Task: estimate the HSE06+D3 result for BiSeBr (P21/m).
Answer: unit-cell edge length a 6.451 angstrom, unit-cell edge length b 4.150 angstrom, unit-cell edge length c 7.343 angstrom, ρ_calc 6.214 g/cm3, average nearest-neighbor distance 2.875 angstrom and ∠(a, c) of the conventional cell 90.86 degrees
Measurements on BiSeBr (Pnma) find a density of 6.94 g/cm³ (298 K, X-ray).

Task: estimate the DFT (PBEsol) result for SnSi3Ge6 (Cm) (at 2 GPa).
Answer: atomic volume 22.3 Å³/atom

Q: What does r2SCAN meta-GGA give for Cu2GeTe3 (Imm2) (-0.75% uniaxial strain along [001])?
A: The softest optical mode frequency at q = 0 (negative if unstable) is 48.57 cm^-1.

Task: estimate the r2SCAN meta-GGA result for CaLiSn (I4/mmm).
Answer: ρ_calc 3.523 g/cm3, average nearest-neighbor distance 2.928 angstrom, unit-cell edge length a 4.690 angstrom, unit-cell edge length c 14.20 angstrom and average distance from the Sn site to its 9 nearest neighbors 3.083 angstrom

Task: estimate the PET-OMat-S+D3(BJ) (machine-learned potential) result for monoclinic AlNbO4 (C2/m).
Answer: isotropic average of the lattice thermal conductivity tensor at 300 K 14.32 W/mK and directionally averaged lattice thermal conductivity at 300 K without isotope scattering 14.33 W/mK
When it is measured, the thermal conductivity is 2 W/(m K) (polycrystal, 90.6% dense, 298 K, laser flash with DSC heat capacity).

Q: What does WC give for NaCd2InSe3S (Cm) (remark: doubtful: it includes the strain energy of another functional's geometry)?
A: The formation energy is -0.66 eV/atom.

Q: What does HSE06 hybrid DFT give for Al2AsP (P-4m2)?
A: The highest Γ-point phonon frequency of the simulation cell is 421.2 cm^-1.

Task: estimate the HSE06 hybrid DFT result for AgHg2GaS4 (I-42m) (-1% biaxial strain in the (001) plane).
Answer: out-of-plane strain normal to (001) 1.438 %

Q: What does SevenNet-0 (machine-learned potential) give for Ga2Si2O7 (C2/m)?
A: The softest optical mode frequency at q = 0 (negative if unstable) is 79.94 cm^-1.

Task: estimate the HSE06 hybrid DFT result for Mg4IrCu (I422) (at 7.5 GPa).
Answer: calculated E_gap 0.00 eV

Task: estimate the MN15 result for Sc2InAlN4 (Pm) (+0.5% biaxial strain in the (010) plane).
Answer: calculated min. direct gap 4.601 eV

Q: What does AM05 give for CaHgI2 (R-3m)?
A: The electron band mass is 0.94 mₑ.

Q: What does r2SCAN meta-GGA give for VMo (Cmm2)?
A: The electrical resistivity at 300 K is 9.9 μΩ-cm.

Task: estimate the HSE06 hybrid DFT result for MnAlSi (I4mm).
Answer: formation energy 0.07 eV/atom

Q: What does r2SCAN meta-GGA give for Rb2Ca2SbBi (P4mm) (-1.5% uniaxial strain along [100])?
A: The static relative permittivity is 10.6.

Task: estimate the HLE16 result for Li2PbSSe2 (Cmc2_1) (remark: doubtful).
Answer: direction-averaged hole mass mh (harmonic mean) 1.493 mₑ

Task: estimate the DFT (PBEsol) result for CoAuCu (P3m1) (+1% biaxial strain in the (11-20) plane).
Answer: atomic volume 13.5 Å³/atom

Task: estimate the PBEsol+DMFT result for CdCuOS (P4/nmm) (+1.5% biaxial strain in the (100) plane, other dimensions held).
Answer: largest persistent d-electron local moment in the paramagnet 0.720 μ_B and highest instantaneous on-site magnetic moment of the d electrons 0.882 μ_B

Task: estimate the DFT (PBEsol) result for TiZrNb2Si2 (I4mm).
Answer: atomic volume 16.9 Å³/atom

Task: estimate the DFT-LDA result for CsI2 (C2/m).
Answer: softest optical mode frequency at q = 0 (negative if unstable) 16.69 cm^-1

Task: estimate the r2SCAN meta-GGA result for HgZn4STe4 (R3m) (+1% uniaxial strain along [1-100], other dimensions held).
Answer: E_strained − E_unstrained 0.698 meV/atom and σ (uniaxial, tension positive) 0.784 GPa

Q: What does r2SCAN meta-GGA give for Y2Ag3 (I4/mmm)?
A: The atomic volume is 22.3 Å³/atom.

Q: What does DFT (PBEsol) give for B1 MgSe (-1% uniaxial strain along [111]) (remark: without LO-TO splitting)?
A: The highest Γ-point phonon frequency is 197 cm^-1.

Q: What does DFT-LDA give for Zr3NiCu2Al3 (P-62m)?
A: The formation energy is -0.56 eV/atom.